Calculated properties

Compound & Space group & Case & Functional & Volume [Å3/atom] & observed \\
\hline
KSrSCl & R3m & - & GGA-PBEsol & 29.2 & - \\
LaPdNiZn & R3m & - & GGA-PBEsol & 18.7 & - \\
Ba$_2$CoPdN & P4/mmm & - & SG4 & 21.9 & - \\
Zn2GeO4 & Pbam & - & r²SCAN & 9.8 & Zn2GeO4 (R-3): volume = 13.41 Å³/atom (diffraction) \\
ordered Sn$_2$Se$_{1.5}$S$_{1.5}$ & P2/m & - & LDA & 23.0 & - \\
ZnBi2TiO6 & R3 & - & r²SCAN & 12.8 & - \\
L21 YAu$_2$In & - & - & HISS & 20.9 & volume = 20.47 Å³/atom (diffraction) \\
RbAuC$_2$ & P4/mmm & - & PBEsol+D3(BJ) & 24.5 & - \\
Li$_3$Cl$_2$At & Imm2 & +2.4% biaxial strain in the (001) plane & GGA-PBEsol & 24.1 & - \\
3R-molybdenum(IV) selenide & - & -3% uniaxial strain along [11-20] & rVV10 & 21.0 & - \\
Rh4Cu & I4/m & - & LDA & 12.9 & - \\
cubic spinel cadmium indium oxide & - & - & HSE & 13.9 & volume = 13.75 Å³/atom (diffraction) \\